First-principles data

β-Ca2SiO4 in P21/c / r²SCAN+U, at the ground state's structure / Eu²⁺ 5d level depth below the CBM (est.) 0.58 eV
Ba3Sb2O6 in P-1 / HSE / atomic volume 20.6 Å^3/atom [experiment: volume = 20.26 Å³/atom (diffraction)]
CaRh3Si2 in Imma, (130)-oriented surface / r²SCAN (remark: perhaps lowered by a distortion) / E_surf 1.82 J/m2
Ca2ScGaO5 in Ima2 / r²SCAN / net magnetic moment μ 0.00 μ_B/atom